{"formula": "SnGeSe4", "sg": "C2/m", "case": "-0.75% biaxial strain in the (100) plane", "xc": "r²SCAN+D3(BJ)", "longest Se bond length in the first coordination shell [Å]": 2.683, "lattice strain perpendicular to the (100) planes [%]": 0.624}
{"formula": "ZrTa2N", "sg": "P4/nmm", "xc": "vdW-DF2", "mean atomic volume [A^3/atom]": 16.4}
{"formula": "scheelite-type CaMoO4", "sg": "I41/a", "xc": "r2SCAN meta-GGA", "C44 [GPa]": 37.69, "polycrystalline Poisson's ratio ν (Hill average)": 0.291, "polycrystalline P-wave velocity [km s⁻¹]": 5.735, "speed of sound (shear waves, polycrystal) [km s⁻¹]": 3.111, "θD from the mean sound velocity [K]": 439.4, "experimental value": "C44 = 36.9 GPa (tetragonal 4/m, single crystal), Poisson's ratio = 0.286 (tetragonal, single crystal, 298 K, Hill average of single-crystal constants, adiabatic, ultrasonic pulse), longitudinal speed of sound = 5.634 km/s (293 K, Hill average from single-crystal elastic constants), transverse speed of sound = 3.066 km/s (tetragonal, single crystal, 298 K, Hill average of single-crystal constants, adiabatic, ultrasonic pulse), Debye temperature = 432.8 K (298 K, from elastic constants, Hill average from single-crystal elastic constants, ultrasonic pulse)"}
{"formula": "monoclinic BaCO3", "sg": "P21/m", "xc": "r2SCAN meta-GGA", "θD from the mean sound velocity [K]": 300.2}
{"formula": "Be2ZnSe2Te", "sg": "I-4m2", "xc": "r2SCAN meta-GGA", "hole effective mass (harmonic mean over directions) [m_e]": 0.326}
{"formula": "RbCsIn2Se4", "sg": "P-6m2", "xc": "DFT (PBEsol)", "compression modulus [GPa]": 38}
{"formula": "Rh3Pd2PtO6", "sg": "C2/m", "xc": "r²SCAN+rVV10", "remark": "doubtful: it includes the strain energy of another functional's geometry", "ΔH_mix relative to RhPdO2 (R-3m) and RhPtO2 (R-3m) [meV per atom]": 1.249}
{"formula": "Ta2TiMo9", "sg": "Immm", "xc": "HSE06 hybrid DFT", "mean atomic volume [A^3/atom]": 15.7}
{"formula": "Zr6C5", "sg": "C2/m", "xc": "r2SCAN meta-GGA", "lowest optical-branch frequency at the BZ center (negative for an imaginary mode) [cm⁻¹]": 178.7}
{"formula": "CsBrF6", "sg": "R-3m", "xc": "HSE06 hybrid DFT", "theoretical density [g cm⁻³]": 3.486, "average nearest-neighbor distance ⟨dNN⟩ [Å]": 2.029, "unit cell dimension a [Å]": 8.117, "cell parameter along the c axis [Å]": 8.185, "average of the 12 shortest interatomic distances from the Cs site [Å]": 3.273}
{"formula": "Ca2InSbO6", "sg": "C2/m", "xc": "MACE-MPA-0 (machine-learned potential)", "mean atomic volume [A^3/atom]": 13.1}
{"formula": "Mg3BN3", "sg": "P4/mmm", "case": "-3% biaxial strain in the (001) plane", "xc": "DFT-LDA", "mean atomic volume [A^3/atom]": 10.0, "experimental value": "unstrained Mg3BN3 (P63/mmc): volume = 12.46 Å³/atom (diffraction)"}
{"formula": "Hg3SSe2", "sg": "P3m1", "case": "-2.4% uniaxial strain along [11-20], other dimensions held", "xc": "r2SCAN meta-GGA", "remark": "without LO-TO splitting", "highest Γ-point phonon frequency [cm⁻¹]": 275}
{"formula": "Cs2CdCl3I", "sg": "I4mm", "xc": "DFT (PBEsol)", "remark": "without LO-TO splitting", "highest Γ-point phonon frequency [cm⁻¹]": 216}
{"formula": "Ga2Se2Te", "sg": "R-3m", "case": "on the lattice of Sb2Se2Te", "xc": "LDA (VWN)", "electronic density of states near the Fermi level (within about 0.2 eV) [states/eV per atom]": 0.626}
{"formula": "Cd3HgSe4", "sg": "Pm-3m", "xc": "r2SCAN meta-GGA", "theoretical density [g cm⁻³]": 7.654, "average nearest-neighbor distance ⟨dNN⟩ [Å]": 2.850, "unit cell dimension a [Å]": 5.700, "mean Cd–neighbor distance (6 nearest neighbors) [Å]": 2.850, "mean Hg–neighbor distance (6 nearest neighbors) [Å]": 2.850}
{"formula": "AlGa3SiO8", "sg": "Cm", "xc": "MACE-MPA-0 (machine-learned potential)", "speed of sound (shear waves, polycrystal) [km s⁻¹]": 4.301, "θD from the mean sound velocity [K]": 650.7}
{"formula": "LuAuO2", "sg": "P63/mmc", "xc": "N12", "compression modulus [GPa]": 131}
{"formula": "PtSi2", "sg": "Pnnm", "xc": "TPSS", "electronic density of states near the Fermi level (within about 0.4 eV) [states/eV per atom]": 0.321}
{"formula": "Pb3Hg3Se5Te", "sg": "P3m1", "xc": "SG4", "remark": "without LO-TO splitting", "highest Γ-point phonon frequency [cm⁻¹]": 169}
{"formula": "ZrSn2Te6", "sg": "P-31m", "xc": "rVV10", "remark": "without LO-TO splitting", "highest Γ-point phonon frequency [cm⁻¹]": 170}
{"formula": "K4NiSb2S8", "sg": "P-1", "xc": "r2SCAN meta-GGA", "mean atomic volume [A^3/atom]": 28.7}
{"formula": "InAlSb2", "sg": "R3m", "case": "+1.5% biaxial strain in the (0001) plane", "xc": "DFT (PBEsol)", "calculated energy band gap [eV]": 0.34}
{"formula": "HfSn3Zr4N2", "sg": "Fmmm", "xc": "HISS", "calculated energy band gap [eV]": 0.00}
{"formula": "Ta2Ru2VN5", "sg": "P-6m2", "xc": "PET-OMat-S (machine-learned potential)", "ΔEf [eV per atom]": -0.38}
{"formula": "LaMn2Ge2N", "sg": "Cmmm", "case": "-2% biaxial strain in the (001) plane", "xc": "HSE03", "calculated energy band gap [eV]": 0.00}
{"formula": "HfRhCo4", "sg": "F-43m", "case": "on the lattice of NbRhCo4", "xc": "DFT (PBEsol)", "lowest optical-branch frequency at the BZ center (negative for an imaginary mode) [cm⁻¹]": 142.4}
{"formula": "NaLi2F3", "sg": "Immm", "xc": "DFT (PBEsol)", "compression modulus [GPa]": 55}
{"formula": "LiSrSb", "sg": "P4/nmm", "case": "on the lattice of LiBaSb", "xc": "HSE06 hybrid DFT", "calculated smallest valence-to-conduction band gap at the same k-point [eV]": 1.464}
{"formula": "YRhSi", "sg": "P4/nmm", "xc": "PBEsol+DMFT", "largest screened d-shell local moment in the paramagnetic phase [Bohr magnetons]": 0.049, "largest unscreened (instantaneous) d-shell local moment [Bohr magnetons]": 1.197, "quasi-particle mass in units of the bare band mass": 1.019}
{"formula": "ScLa", "sg": "P-6m2", "xc": "HSE06 hybrid DFT", "electronic density of states near the Fermi level (within about 0.2 eV) [states/eV per atom]": 1.331, "mean Fermi velocity ⟨vF⟩ [10⁵ m/s]": 2.727}
{"formula": "HgZnTe2", "sg": "Cm", "xc": "Stillinger-Weber (force field)", "mean atomic volume [A^3/atom]": 30.9}